We ran r2SCAN on a Pb substitutional on Al (Pb_Al) in ordered Ga0.75Al0.25N (space group No. 215) (1 out of 4) and found that its unit-cell parameter a is 4.533 Å, its average bond length at the dopant site (4 nearest neighbors) is 2.252 Å and its volume change per atom is 4.215 %. When Al3NiPt (space group No. 156) is calculated with r2SCAN, the unit-cell parameter a is 4.109 Å and the c lattice constant is 5.049 Å. We ran PBEsol on a Cl substitutional on S (Cl_S) (next to 1 Hg and 3 Zn) in Zn2Hg2S3Se (space group No. 156) (1 out of 12) and found that its unit-cell parameter a is 4.015 Å, its c lattice constant is 13.55 Å, its average bond length at the dopant site (4 nearest neighbors) is 2.834 Å and its volume change per atom is 2.707 %. We ran PBEsol on a Ge substitutional on In (Ge_In) in Ga2AlInAs3Sb (space group No. 1) (1 out of 4) and found that its unit-cell parameter a is 4.169 Å, its b is 7.182 Å, its c lattice constant is 7.206 Å, its average bond length at the dopant site (4 nearest neighbors) is 2.524 Å and its volume change per atom is -0.537 %. When a Si substitutional on Ge (Si_Ge) in SnZn2GeO6 (space group No. 146) (1 out of 4) is calculated with PBE, the unit-cell parameter a is 5.199 Å, the c lattice constant is 13.69 Å, the average bond length at the dopant site (6 nearest neighbors) is 1.850 Å and the volume change per atom is -1.442 %. We ran PBEsol on a slab cut parallel to the (010) plane of PbIn (~10 Å thick ({110} of the parent cubic lattice)) and found that its unit-cell parameter a is 5.821 Å, its b is 5.928 Å, its mean distance to the closest neighbouring atom is 3.229 Å and its thickness excluding van der Waals radii is 8.291 Å. We ran LDA on ordered W0.5Mo0.5Si2 (space group No. 65) and found that its unit-cell parameter a is 4.497 Å, its b is 7.775 Å, its c lattice constant is 4.497 Å, its ρ is 8.283 g/cc, its mean distance to the closest neighbouring atom is 2.574 Å and its minimum interatomic distance is 2.565 Å. When a Ta substitutional on Pb (Ta_Pb) (site 2 of 2) in Pb2BiLiO6 (space group No. 146) (1 out of 6) is calculated with PBEsol, the unit-cell parameter a is 5.726 Å, the c lattice constant is 14.76 Å, the average bond length at the dopant site (6 nearest neighbors) is 2.014 Å and the volume change per atom is -0.003 %. When a Ga substitutional on Si (Ga_Si) (site 5 of 5) in ordered Sn0.0625Ge0.0625Si0.875 (space group No. 111) (1 out of 28) is calculated with PBE, the unit-cell parameter a is 5.537 Å, the c lattice constant is 11.23 Å, the average bond length at the dopant site (4 nearest neighbors) is 2.441 Å and the volume change per atom is 0.526 %. When a slab cut parallel to the (100) plane of Ni3Pt2 (~8 Å thick ({211} of the parent cubic lattice)) is calculated with PBE, the unit-cell parameter a is 2.691 Å, the b is 6.455 Å, the mean distance to the closest neighbouring atom is 2.556 Å and the thickness excluding van der Waals radii is 6.484 Å. When Ba2SbI (space group No. 156) is calculated with PBEsol, the unit-cell parameter a is 5.083 Å and the c lattice constant is 9.055 Å. We ran PBEsol on a Bi substitutional on Hf (Bi_Hf) (6-fold site) in Zr2Hf2N3 (space group No. 160) (1 out of 8) and found that its unit-cell parameter a is 3.230 Å, its c lattice constant is 31.64 Å, its average bond length at the dopant site (6 nearest neighbors) is 2.487 Å and its volume change per atom is 3.018 %. We ran PBE on 3R-ScCuO2 and found that its unit-cell parameter a is 3.249 Å and its c lattice constant is 17.20 Å. When it is measured, a = 3.223, c = 17.071 Å (3-layer polytype, powder X-ray diffraction). When a La substitutional on Sr (La_Sr) in PbFCl-type SrFCl (1 out of 8) is calculated with PBE, the unit-cell parameter a is 4.131 Å, the c lattice constant is 7.121 Å, the average bond length at the dopant site (4 nearest neighbors) is 2.536 Å and the volume change per atom is -0.691 %. We ran LDA on a N substitutional on O (N_O) (site 7 of 8) in ordered Mg0.5Zn0.5O (space group No. 156) (x_N = 12.5%) and found that its unit-cell parameter a is 3.212 Å, its c lattice constant is 20.58 Å, its average bond length at the dopant site (4 nearest neighbors) is 1.980 Å and its volume change per atom is 0.224 %. We ran r2SCAN+D3(BJ) on an As substitutional on Se (As_Se) in ordered InTe0.5Se0.5 (space group No. 160) (1 out of 7) and found that its unit-cell parameter a is 4.191 Å, its c lattice constant is 25.49 Å, its average bond length at the dopant site (3 nearest neighbors) is 2.633 Å and its volume change per atom is -1.385 %. We ran PBE on a F substitutional on O (F_O) in stishovite (SiO2) (x_F = 6.25%) and found that its unit-cell parameter a is 4.315 Å, its c lattice constant is 2.746 Å, its average bond length at the dopant site (3 nearest neighbors) is 1.992 Å and its volume change per atom is 4.677 %. When an atomically thin sheet of Ge5SiP6 is calculated with PBEsol, the unit-cell parameter a is 3.599 Å, the b is 10.68 Å, the mean distance to the closest neighbouring atom is 2.327 Å, the thickness excluding van der Waals radii is 4.875 Å and the average distance between Si and its 4 nearest neighbours is 2.311 Å. When a S substitutional on Se (S_Se) (5-fold site) in wilkmanite (Ni3Se4) (x_S = 12.5%) is calculated with r2SCAN, the unit-cell parameter a is 11.97 Å, the b is 3.586 Å, the c lattice constant is 6.113 Å, the average bond length at the dopant site (5 nearest neighbors) is 2.382 Å and the volume change per atom is -1.935 %. When orthorhombic CoTe2 (space group Pnnm) is calculated with PBE, the unit-cell parameter a is 5.358 Å, the b is 6.335 Å, the c lattice constant is 3.939 Å, the ρ is 7.804 g/cc, the mean distance to the closest neighbouring atom is 2.595 Å and the minimum interatomic distance is 2.595 Å. In experiments on it, a = 5.318, b = 6.319, c = 3.886 Å (single crystal, 293 K, single-crystal X-ray diffraction, on the paper's own axes) and the density is 8 g/cm³ (marcasite, from X-ray cell). We ran r2SCAN on a Si substitutional on Al (Si_Al) (next to 3 As and 1 Sb) in Al3PAsSb (space group No. 156) (x_Si = 16.7%) and found that its unit-cell parameter a is 4.121 Å, its c lattice constant is 9.814 Å, its average bond length at the dopant site (4 nearest neighbors) is 2.476 Å and its volume change per atom is -0.224 %. We ran PBE on CdZnSSe (space group P3m1) (under +1% of biaxial strain in the (0001) plane (on the ordered crystal's own axes)) and found that its unit-cell parameter a is 4.161 Å and its c lattice constant is 6.707 Å. When a B substitutional on C (B_C) (site 4 of 7) in SnSi6C7 (space group No. 160) (x_B = 14.3%) is calculated with PBE, the unit-cell parameter a is 3.178 Å, the c lattice constant is 55.80 Å, the average bond length at the dopant site (4 nearest neighbors) is 2.024 Å and the volume change per atom is 2.964 %. When Pd2SrAs2 (space group No. 129) is calculated with PBE, the unit-cell parameter a is 4.487 Å, the c lattice constant is 10.17 Å, the ρ is 7.306 g/cc, the mean distance to the closest neighbouring atom is 2.719 Å and the minimum interatomic distance is 2.521 Å.